Q: What does PBEsol+D3 give for tetragonal LaOCl in P4/nmm?
A: The conduction-band effective mass is 0.68 m₀.

Q: What does EAM (force field) give for CuAu I?
A: The atomic volume is 14.4 Å³/atom.
In experiments on it, the volume is 14.39 Å³/atom (diffraction).

Q: What does DFT (PBEsol) give for LaAl in Cmcm?
A: The atomic volume is 28.2 Å³/atom.

Q: What does PET-OMat-S (machine-learned potential) give for zinc-blende CdSe in F-43m (at 4.5 GPa)?
A: The mean κ_lat (T = 300 K) is 6.005 W m⁻¹ K⁻¹ and the κl,avg (300 K, no isotope scattering) is 6.171 W m⁻¹ K⁻¹.
In experiments on CdSe (hexagonal, P63mc) at ambient pressure, the thermal conductivity is 9 W/(m K).

Task: estimate the DFT-LDA result for hexagonal H2CdO2 (biaxial ε∥ = -1.6%, (0001) plane).
Answer: harmonic mean of the directional hole effective masses 1.028 m₀, strain energy per atom 2.793 meV per atom and mean in-plane normal stress in the tension-positive convention -2.730 GPa

Q: What does DFT (PBEsol) give for ZnTe?
A: The K0 is 51 GPa.
In experiments on it, the bulk modulus is 50 GPa.

Q: What does DFT (PBEsol) give for tetragonal CdLiPS4 in I-4 (remark: without LO-TO splitting)?
A: The highest phonon wavenumber at q = 0 (without LO–TO splitting) is 544 cm⁻¹.

Task: estimate the PET-OMAD-S (machine-learned potential) result for cubic PbPdHf in F-43m (remark: without LO-TO splitting).
Answer: highest phonon wavenumber at q = 0 (without LO–TO splitting) 176 cm⁻¹